Task: estimate the mBEEF result for tetragonal Y2LuInO (No. 123).
Answer: average volume per atom 21 Å³ per atom

Task: estimate the GFN1-xTB (tight binding) result for tetragonal Ga5PAs4 (No. 119) (+0.8% biaxial strain in the (001) plane).
Answer: average volume per atom 24 Å³ per atom

Q: What does GGA-PBEsol give for hexagonal TiNiP (No. 187)?
A: The average volume per atom is 13 Å³ per atom.

Q: What does HSE06 give for Sc3GeTe2 (Immm)?
A: The average volume per atom is 24 Å³ per atom.

Task: estimate the PET-OMAD-S (machine-learned potential) result for Na3SbS2Se2 (Fmm2).
Answer: average volume per atom 24 Å³ per atom

Task: estimate the LDA result for cubic Sc3Pb (No. 221).
Answer: average volume per atom 22 Å³ per atom

Q: What does r2SCAN+rVV10+SOC give for tetragonal AgAuSn2 (No. 123)?
A: The average volume per atom is 21 Å³ per atom.

Task: estimate the r²SCAN result for monoclinic AlGaTe3 (No. 9) (+1% biaxial strain in the (100) plane).
Answer: average volume per atom 33 Å³ per atom

Task: estimate the SG4 result for ZnHfO3 (R3c).
Answer: average volume per atom 11 Å³ per atom

Task: estimate the LAK result for tetragonal strontium carbide (No. 139) (-3% biaxial strain in the (001) plane).
Answer: average volume per atom 18 Å³ per atom
Experiment gives unstrained SrC2 (I4/mmm) a volume of 19.09 Å³/atom (diffraction).

Task: estimate the optB86b-vdW result for tetragonal Ta2W2Ag (No. 139).
Answer: average volume per atom 17 Å³ per atom

Task: estimate the PET-MAD-S 1.6 (machine-learned potential) result for BaSrTe2 (R3m).
Answer: average volume per atom 41 Å³ per atom

Task: estimate the MACE-MPA-0 (machine-learned potential) result for orthorhombic Ba2SnGe (No. 38).
Answer: average volume per atom 37 Å³ per atom

Q: What does WC give for rhombohedral BaAlCu2 (No. 160)?
A: The average volume per atom is 22 Å³ per atom.

Q: What does HSE06 give for tetragonal Cs2TeBr4I2 (No. 139)?
A: The average volume per atom is 42 Å³ per atom.

Task: estimate the PET-MAD-S 1.6 (machine-learned potential) result for wurtzite InP (P63mc) (-0.75% uniaxial strain along [1-100]).
Answer: average volume per atom 26 Å³ per atom
Experiment gives unstrained InP (F-43m) a volume of 25.03 Å³/atom (diffraction).

Task: estimate the PET-OMat-S (machine-learned potential) result for AuAs (P-3m1).
Answer: average volume per atom 22 Å³ per atom

Q: What does HSE12s give for TaNbMo8 (Cmmm)?
A: The average volume per atom is 16 Å³ per atom.

Task: estimate the HSE06 result for tetragonal MgGa2Si2 (No. 139).
Answer: average volume per atom 19 Å³ per atom

Q: What does r²SCAN give for CsRb2InCl6 (R3)?
A: The average volume per atom is 36 Å³ per atom.

Task: estimate the r2SCAN+SOC result for orthorhombic CdHg3ZnSe5 (No. 44) (at 8 GPa).
Answer: average volume per atom 25 Å³ per atom

Task: estimate the MACE-MPA-0 (machine-learned potential) result for SrNb2O6 (C2/m).
Answer: average volume per atom 15 Å³ per atom
When SrNb2O6 (P21/c) is measured, the volume is 13.18 Å³/atom (diffraction).

Q: What does PET-OMat-S (machine-learned potential) give for tetragonal IrCo4 (No. 87)?
A: The average volume per atom is 12 Å³ per atom.

Q: What does r²SCAN give for orthorhombic Ti2MoWGe4Si4 (No. 21)?
A: The average volume per atom is 15 Å³ per atom.

Task: estimate the optPBE-vdW result for Be2Ru (P63/mmc).
Answer: average volume per atom 10 Å³ per atom

Task: estimate the HSE06 result for tetragonal SrMgZnGa2 (No. 119) (at 3 GPa).
Answer: average volume per atom 21 Å³ per atom

Task: estimate the PET-OMAD-S (machine-learned potential) result for cubic ZrV3C4 (No. 221).
Answer: average volume per atom 10 Å³ per atom

Task: estimate the SCAN+rVV10 result for orthorhombic Mg4SeTe3 (No. 31).
Answer: average volume per atom 31 Å³ per atom

Q: What does OFR2 give for NbCrN (P4/nmm) (+2% uniaxial strain along [001])?
A: The average volume per atom is 11 Å³ per atom.
Experiment gives unstrained NbCrN (P4/nmm) a volume of 11.36 Å³/atom (diffraction).

Task: estimate the BEEF-vdW result for cubic TiNiCuAl (No. 216) (at 8 GPa).
Answer: average volume per atom 13 Å³ per atom

Q: What does PBEsol+D3(BJ) give for tetragonal MgB2C2 (No. 140)?
A: The average volume per atom is 9 Å³ per atom.

Q: What does optPBE-vdW give for trigonal Ti5MoAl2C4 (No. 164)?
A: The average volume per atom is 13 Å³ per atom.